Calculated properties

ZnAlAsS in R3m
functional: TASK
calculated band gap: 2.71 eV

Zn2GeSiN4 in P21
functional: r2SCAN meta-GGA
calculated band gap: 3.15 eV

Au3Hg7 in C2/m
functional: r2SCAN meta-GGA
calculated band gap: 0.00 eV

IrV3O9 in C2/c
functional: HSE06 hybrid DFT
calculated band gap: 1.66 eV

Mg3Fe3(PO4)4 in P1
functional: r2SCANh
calculated band gap: 2.83 eV

AgGaSeS in Cc
functional: HSE06 hybrid DFT
calculated band gap: 1.78 eV
lab value: AgGaSeS (alloy, I-42d): band gap = 2.33 eV (nanostructure, UV-vis absorption edge extrapolation)

BaAg2GeS4 in I-42m
functional: HSE06 hybrid DFT
calculated band gap: 1.67 eV
lab value: optical gap = 2.02 eV (at room temperature, by diffuse reflectance, on a polycrystalline sample)

Ag2CdSiSeS3 in Pmn21
functional: HSE06+D3
calculated band gap: 1.99 eV

Sr2AgAl3 in Cm
functional: r2SCAN meta-GGA
calculated band gap: 0.00 eV

alpha-MgSO4
functional: r2SCAN+U+rVV10
calculated band gap: 6.60 eV

ilmenite-type ZnTiO3
functional: r2SCANh
calculated band gap: 4.46 eV
lab value: band gap = 3.06 eV

Ca4Bi2O in I4/mmm
functional: HSE06 hybrid DFT
calculated band gap: 1.42 eV

LuAM (Lu4Al2O9)
functional: r2SCAN meta-GGA
calculated band gap: 4.59 eV

RbV3O8 in P21/m
functional: HSE06 hybrid DFT
calculated band gap: 3.46 eV

orthorhombic Cd2SnO4
functional: HSE06 hybrid DFT
calculated band gap: 2.05 eV

VAu4 in I4/m
functional: r2SCAN meta-GGA
calculated band gap: 0.00 eV